{"compound": "SrPbBr4", "space_group": "P4/nmm", "method": "HSE06 hybrid DFT", "calculated bandgap energy [eV]": 3.52}
{"compound": "PbSnSb2", "space_group": "R3m", "system": "at 1 GPa", "method": "PBE+D3(BJ)", "calculated bandgap energy [eV]": 0.00}
{"compound": "2H-CuAlO2", "space_group": "P63/mmc", "system": "pressurized to 15 GPa", "method": "PBE+D3(BJ)", "calculated bandgap energy [eV]": 2.23}
{"compound": "ZnSiN2", "space_group": "R3m", "system": "using the ZnGeN2 cell parameters", "method": "mBJ", "calculated bandgap energy [eV]": 0.73}
{"compound": "W3C", "space_group": "Pnma", "system": "-0.8% (010) biaxial strain", "method": "LAK", "calculated bandgap energy [eV]": 0.00}
{"compound": "ordered LiTa0.5Nb0.5O3", "space_group": "R3", "method": "r²SCAN+rVV10", "calculated bandgap energy [eV]": 3.93}
{"compound": "Pd3Fe", "space_group": "Pm-3m", "system": "using the Ni3Fe cell parameters", "experiment": "unstrained Pd3Fe (Fm-3m): band gap 0 eV (a metal, no gap)", "method": "revPBE", "calculated bandgap energy [eV]": 0.00}
{"compound": "PbSi6C7", "space_group": "R3m", "method": "B3LYP", "calculated bandgap energy [eV]": 1.49}
{"compound": "Hg3Sb", "space_group": "Pmmm", "system": "pressurized to 8 GPa", "method": "DFT (PBE)", "calculated bandgap energy [eV]": 0.00}
{"compound": "ordered W0.5Mo0.5Te2", "system": "2D sheet", "method": "HSEsol", "calculated bandgap energy [eV]": 1.61}
{"compound": "TaNbO5", "space_group": "P21/m", "system": "+2.4% uniaxial deformation along [010]", "method": "PBE0@PBE", "calculated bandgap energy [eV]": 4.23}
{"compound": "ZrHf2C2Si", "space_group": "P3m1", "system": "(0001) plane strained biaxially by -3.6%, remaining dimensions unchanged", "method": "DFT (PBEsol)", "calculated bandgap energy [eV]": 0.00}
{"compound": "Ba2HfTe4", "space_group": "I4/mmm", "method": "RPBE", "calculated bandgap energy [eV]": 0.00}
{"compound": "alpha-CsCl", "space_group": "Pm-3m", "system": "-1% (111) biaxial strain", "experiment": "unstrained CsCl (Pm-3m): band gap 8.3 eV", "method": "PBE0@PBE", "calculated bandgap energy [eV]": 7.40}
{"compound": "thiospinel CuTi2S4", "space_group": "Fd-3m", "system": "-2% (001) biaxial strain", "experiment": "unstrained CuTi2S4 (Fd-3m): band gap 0 eV (a metal, no gap)", "method": "GFN1-xTB (tight binding)", "calculated bandgap energy [eV]": 0.00}
{"compound": "CdCl2-type CoCl2", "experiment": "optical gap 3.35 eV (single crystal, charge-transfer absorption edge)", "method": "B3LYP", "calculated bandgap energy [eV]": 3.95}
{"compound": "TaNiAl2", "space_group": "I-4m2", "system": "+2% uniaxial strain along [110]", "method": "PW91", "calculated bandgap energy [eV]": 0.00}
{"compound": "TaZr2C2N", "space_group": "P3m1", "method": "PW91", "calculated bandgap energy [eV]": 0.00}
{"compound": "monoclinic WP2", "system": "+1.6% uniaxial deformation along [010]", "experiment": "unstrained WP2 (Cmc21): band gap 0 eV (a metal, no gap)", "method": "SCAN", "calculated bandgap energy [eV]": 0.00}
{"compound": "K2CdZnSb2", "space_group": "P-6m2", "method": "r2SCAN meta-GGA", "calculated bandgap energy [eV]": 0.23}
{"compound": "orthorhombic PVO4", "space_group": "Cmcm", "system": "ferromagnetic (001) sheets with alternating magnetization", "method": "LAK", "calculated bandgap energy [eV]": 1.20}
{"compound": "Fe2Pt3Ni3", "space_group": "Pmm2", "method": "DFT (PBEsol)", "calculated bandgap energy [eV]": 0.00}
{"compound": "cubic RbPbBr3", "space_group": "Pm-3m", "method": "DFT-LDA", "calculated bandgap energy [eV]": 1.34}
{"compound": "hcp Cu", "space_group": "P63/mmc", "system": "+2.25% biaxial strain in the (10-10) plane", "experiment": "unstrained Cu (Fm-3m): band gap 0 eV (a metal, no gap)", "method": "LAK", "calculated bandgap energy [eV]": 0.00}